Mn6PtNi5 (space group P2/m, no. 10) by DFT (PBE) → density of states within about 0.4 eV of the Fermi level 0.670 states/eV per atom, spin polarisation near the Fermi level -36.63 %, largest spin moment on one atom 3.631 μB
TaNbN2 (space group Imm2, no. 44) by DFT (PBEsol) → hole mass (harmonic mean over directions) 0.157 m_e, shear modulus (Hill average) 259.9 GPa, Young's modulus (Hill average) 625.1 GPa, Poisson's ratio (Hill average) 0.203, longitudinal speed of sound in a polycrystal 7.698 km/s
Mg2CdPb (space group F-43m, no. 216) by DFT (r2SCAN) (remark: doubtful) → mean Fermi velocity 9.116 10⁵ m/s
epsilon-FeSi (space group P213, no. 198) by PET-MAD-S 1.6 (machine-learned potential) → bulk modulus 216 GPa [measured: bulk modulus 176 GPa (B20, single crystal, single-crystal X-ray diffraction)]
HfPtTe4 (space group P2/m), on the lattice of MoPtTe4 by rev-vdW-DF2 → density of states within about 0.2 eV of the Fermi level 0.430 states/eV per atom
MgZnW2O8 (space group P2, no. 3), +2.4% [001] uniaxial strain, lateral dimensions fixed by DFT (PBE) → electron effective mass 2.12 m_e
B8 AlP, +1% biaxial strain parallel to (0001) by DFT (PBEsol) → mean Fermi velocity 6.392 10⁵ m/s, mean in-plane stress, positive in tension 2.018 GPa
HgPb (space group R-3m, no. 166) by DFT-LDA → density of states within about 0.2 eV of the Fermi level 0.418 states/eV per atom, mean Fermi velocity 11.48 10⁵ m/s
LiBiO3 (space group R-3c, no. 167), pressurized to 2.5 GPa by DFT (PBEsol) (remark: doubtful) → hole mass (harmonic mean over directions) 2.490 m_e
MnPtAs (space group F-43m) by PET-OMat-S (machine-learned potential) → shear modulus (Hill average) 27.67 GPa, Young's modulus (Hill average) 76.75 GPa, elastic constant C11 139.5 GPa, elastic constant C12 100.2 GPa, elastic constant C44 34.78 GPa, Poisson's ratio (Hill average) 0.387
Sr2HfPbO6 (space group P4/mmm, no. 123) by MACE-MPA-0 (machine-learned potential) → volume 14.9 Å³/atom
WReS2Se2 (space group P-6m2, no. 187), -0.8% biaxial strain parallel to (11-20) by DFT-LDA → density of states within about 0.2 eV of the Fermi level 0.369 states/eV per atom
YSi2TaO8 (space group I-4m2) by SevenNet-l3i5 (machine-learned potential) (remark: without LO-TO splitting) → highest zone-center phonon 1036 cm-1
Y2Cr2O3S3 (space group P-4m2, no. 115), keeping the Y2Ti2O3S3 lattice by DFT (PBEsol) (remark: doubtful) → magnetic moment 0.58 μB/atom
Ag2InGaS4 (space group I-4, no. 82), [001]–[100] shear strain: +3.6% by DFT (PBE) → electron effective mass 0.11 m_e
Ta2N (space group R-3m) by WC → density of states within about 0.2 eV of the Fermi level 0.585 states/eV per atom, mean Fermi velocity 4.328 10⁵ m/s
MoSe2, sheet, on the lattice of NbSe2 by DFT (PBEsol) → ionization potential 5.40 eV
MgGeN2 (space group R-3m, no. 166) by PET-OMat-S+D3(BJ) (machine-learned potential) → elastic constant C44 128.3 GPa, Poisson's ratio (Hill average) 0.165, longitudinal speed of sound in a polycrystal 8.369 km/s, transverse speed of sound in a polycrystal 5.301 km/s, elastic Debye temperature 822.2 K
Na2CdPb (space group F-43m) by DFT (PBEsol) → density of states within about 0.2 eV of the Fermi level 0.180 states/eV per atom
GaAlNSb (space group Pmm2, no. 25) by PET-MAD-S 1.6 (machine-learned potential) → shear modulus (Hill average) 36.98 GPa, Young's modulus (Hill average) 96.56 GPa, Poisson's ratio (Hill average) 0.305, longitudinal speed of sound in a polycrystal 4.998 km/s, transverse speed of sound in a polycrystal 2.645 km/s, elastic Debye temperature 334.3 K
Cs2AgYF6 (space group I4/mmm, no. 139) by hybrid DFT (HSE06) → computed band gap 5.27 eV
HfCrSb2 (space group P-3m1, no. 164), keeping the TiCrSb2 lattice by DFT (PBEsol) → mean distance to the nearest neighbour 2.692 Å, mean distance from the Hf site to its 8 nearest neighbours 2.848 Å
Ga4AlSb5 (space group I-4) by DFT (PBEsol) → volume 28.7 Å³/atom
Tl3Br2I (space group P-6m2, no. 187), ε_[0001] = +0.5%, uniaxial by DFT (PBEsol) → volume 36.7 Å³/atom
ScLuO3 (space group P-3m1, no. 164) by SevenNet-0 (machine-learned potential) → volume 12.0 Å³/atom
MnP-type NiSi (space group Pnma), -1.6% biaxial strain in the (010) plane by PET-MAD-S 1.6 (machine-learned potential) → volume 11.8 Å³/atom [measured: unstrained NiSi (Pnma): volume 12.09 Å³/atom (diffraction)]
Cu2SiP2 (space group Pmmm, no. 47), pressurized to 20 GPa by DFT (r2SCAN) → longest distance from Cu to its first shell of neighbours 2.671 Å, change in volume -16.28 %
MoAsBr (space group P-6m2, no. 187) by LDA (VWN) → computed band gap 0.00 eV
Fe2CoNi5 (space group Pmmm, no. 47), -0.8% biaxial strain parallel to (100) by WC → magnetic moment 1.30 μB/atom
YLuCl6, two-dimensional (2D) nanosheet by DFT (r2SCAN) → ionization potential 8.71 eV
Al (space group Fm-3m, no. 225) by DFT (PBEsol) → density of states within about 0.2 eV of the Fermi level 0.390 states/eV per atom, mean Fermi velocity 15.02 10⁵ m/s
SnGe (space group C2/m, no. 12) by GFN1-xTB (tight binding) → volume 19.8 Å³/atom